formula & space group & case & experiment & functional & remark & result \\
\hline
AgAsN$_{2}$ & I$\bar{4}$2d & - & - & RS-DDH & - & calculated E$_{gap}$ 1.78 eV \\
carbon ditelluride (CTe$_{2}$) & Pa$\bar{3}$ & at 6 GPa & - & rev-vdW-DF2 & - & calculated E$_{gap}$ 0.26 eV \\
Nb2Ta3 & C2/m & - & - & HSE06 & - & volume 18.0 Å³/atom \\
ZrZn$_{6}$O$_{8}$ & Fm$\bar{3}$m & - & - & rigid-ion Morse (force field) & - & isotropic shear modulus μ (Hill approximation) 75.09 GPa; VRH Young's modulus 190.8 GPa; elastic stiffness constant C$_{11}$ 205.2 GPa; elastic stiffness constant C$_{12}$ 105.3 GPa; elastic stiffness constant C$_{44}$ 98.74 GPa; VRH Poisson's ratio 0.271 \\
Sn$_{2}$CdBaSe$_{4}$ & C2/m & - & - & DD-RSH-CAM & - & calculated E$_{gap}$ 1.58 eV \\
ordered LiMg$_{0.5}$Zn$_{0.5}$N & R3m & under +1.5% shear between [11$\bar{2}$0] and [1$\bar{1}$00] & - & rMS-RPBEl & - & strain energy 0.592 meV/atom; τ$_{shear}$ 1.268 GPa \\
Pd2In3 & P-3m1 & +2% uniaxial strain along [11-20] & - & HISS & doubtful: differences from other cells or methods may come from unequal k-meshes, smearings or other settings; without LO-TO splitting & highest optical phonon frequency at Γ 191 cm⁻¹ \\
TlCs$_{4}$Cl$_{5}$ & I4 & uniaxial strain ε = -1.2% along [100] & - & SevenNet-l3i5+D3(BJ) (machine-learned potential) & - & strain energy 0.258 meV/atom; applied uniaxial stress (σ > 0 for tension) -0.173 GPa \\
ordered BaYAs$_{0.5}$P$_{0.5}$ & Imma & - & - & PBEsol & - & volume 34.0 Å³/atom \\
B$_{7}$P$_{2}$Bi$_{3}$Sb$_{2}$ & R3m & - & - & PBEsol & without LO-TO splitting & highest optical phonon frequency at Γ 744 cm⁻¹ \\
ZnPd$_{3}$Al$_{2}$ & P4/mmm & - & - & PBEsol & - & N(E) within ~0.2 eV of E$_{F}$ 0.337 states/eV per atom; isotropic shear modulus μ (Hill approximation) 54.49 GPa; VRH Young's modulus 147.5 GPa; elastic stiffness constant C$_{11}$ 203.4 GPa; elastic stiffness constant C$_{12}$ 151.8 GPa; elastic stiffness constant C$_{13}$ 150.3 GPa \\
V5Ru & Cmmm & -1.5% biaxial strain in the (100) plane & - & PET-OMAD-S (machine-learned potential) & - & lowest optical-branch frequency at the BZ center (negative for an imaginary mode) 215.8 cm⁻¹ \\
Sc3CSn & Pm-3m & - & - & PBEsol & - & volume 18.0 Å³/atom \\
chalcopyrite CdGeP2 & I-42d & -1% biaxial strain in the (001) plane & unstrained CdGeP2 (I-42d): volume = 22.15 Å³/atom (diffraction) & PET-OMat-S (machine-learned potential) & - & volume 22.9 Å³/atom \\
SrGeTa$_{2}$O$_{8}$ & C2/m & - & - & HSE06+BSE & - & E$_{B}$ of the lowest-lying direct exciton 1.062 eV; energy of the first bright exciton 5.106 eV; index of refraction n at a wavelength of 589 nm accounting for electron-hole attraction 1.909 \\
Na2O & Pnma & - & Na2O (Fm-3m): volume = 14.25 Å³/atom (diffraction) & r2SCAN & - & volume 12.8 Å³/atom \\
SnHf3CGe3 & P3m1 & - & - & r2SCAN & - & formation energy from the elements 0.42 eV/atom \\
CuAu$_{4}$Si & Cmmm & - & - & optB86b-vdW & - & N(E) within ~0.2 eV of E$_{F}$ 0.307 states/eV per atom \\
caesium tetrafluoroaluminate (CsAlF$_{4}$) & P4/mmm & - & - & AK13 & - & average high-frequency dielectric constant 2.032; zero-frequency electronic refractive index (directional average) 1.425; extraordinary minus ordinary refractive index -0.024 \\
PtCuAl & Ama2 & - & - & r2SCAN & - & N(E) within ~0.2 eV of E$_{F}$ 0.320 states/eV per atom; direction-averaged Drude plasma frequency 7.097 eV; direction-averaged ρλ 8.878 10⁻¹⁶ Ω m² \\
Y$_{2}$AsPSe$_{8}$ & C2 & - & - & rVV10 & - & formation energy from the elements -0.70 eV/atom \\
TiRh4Zn2Al & P4/mmm & - & - & PET-OMat-S (machine-learned potential) & - & isotropic shear modulus μ (Hill approximation) 88.11 GPa; VRH Young's modulus 228.2 GPa; elastic stiffness constant C$_{11}$ 306.7 GPa; elastic stiffness constant C$_{12}$ 111.6 GPa; elastic stiffness constant C$_{13}$ 136.9 GPa; elastic stiffness constant C$_{33}$ 286.9 GPa \\
Co$_{2}$CaSi$_{2}$ & I4/mmm & +2.4% biaxial (001) strain at constant perpendicular cell length & - & PBEsol+DMFT & - & maximum dynamically screened moment of a d shell in the paramagnetic state 0.125 μ_B; largest instantaneous d-electron local moment 1.367 μ_B; m*/m$_{band}$ 1.272 \\
Cu$_{4}$LaSrSi$_{4}$ & Cmmm & - & - & PET-OMAD-S (machine-learned potential) & - & bulk elastic modulus 96 GPa \\